{"compound": "rutile germanium oxide", "space_group": "No. 136", "system": "+2.4% biaxial strain in (001), no Poisson relaxation", "method": "WC", "calculated band gap [eV]": 1.04, "lab value": "unstrained GeO2 (rutile, P42/mnm): band gap = 4.68 eV"}
{"compound": "W3ReS4Se4", "space_group": "No. 156", "system": "pressurized to 4 GPa", "method": "GFN1-xTB (tight binding)", "calculated band gap [eV]": 0.00}
{"compound": "C", "space_group": "Fd-3m", "system": "-1.5% biaxial strain in the (001) plane", "method": "r2SCAN+D3(BJ)-ATM", "calculated band gap [eV]": 4.18, "lab value": "unstrained C (diamond, Fd-3m): band gap = 5.48 eV (CVD)"}
{"compound": "rutile hafnium dioxide", "space_group": "No. 136", "method": "HSE06", "calculated band gap [eV]": 5.67, "lab value": "HfO2 (monoclinic, P21/c): band gap = 5.7 eV"}
{"compound": "PbHf3Se8", "space_group": "Cmmm", "system": "+1.5% uniaxial strain along [010], other dimensions held", "method": "PBEsol", "calculated band gap [eV]": 0.00}
{"compound": "HgZnS2", "space_group": "P3m1", "method": "TPSS", "remark": "doubtful: so small a gap may close between the k-points", "calculated band gap [eV]": 0.09}
{"compound": "CdSnZn2O4", "space_group": "No. 44", "system": "pressurized to 2.5 GPa", "method": "PBEsol+D3", "calculated band gap [eV]": 0.00}
{"compound": "zinc-blende SnC", "space_group": "F-43m", "method": "PBEsol", "calculated band gap [eV]": 0.78}
{"compound": "ordered PbS0.5Se0.5", "space_group": "No. 74", "method": "HSE06@PBE", "calculated band gap [eV]": 0.48, "lab value": "PbS0.5Se0.5 (alloy, Fm-3m): band gap = 0.33 eV (300 K)"}
{"compound": "BaSb2O6 (barium metaantimonate)", "space_group": "No. 162", "system": "at the lattice parameters of SrSb2O6", "method": "PBE", "calculated band gap [eV]": 3.01}
{"compound": "Sr2ZnWO6", "space_group": "P21/c", "system": "-0.75% biaxial strain in the (001) plane", "method": "mBJ", "calculated band gap [eV]": 4.11}
{"compound": "cubic gallium(III) phosphide", "method": "GW (G0W0 from PBE)", "calculated band gap [eV]": 2.17, "lab value": "band gap = 2.24 eV (p-type)"}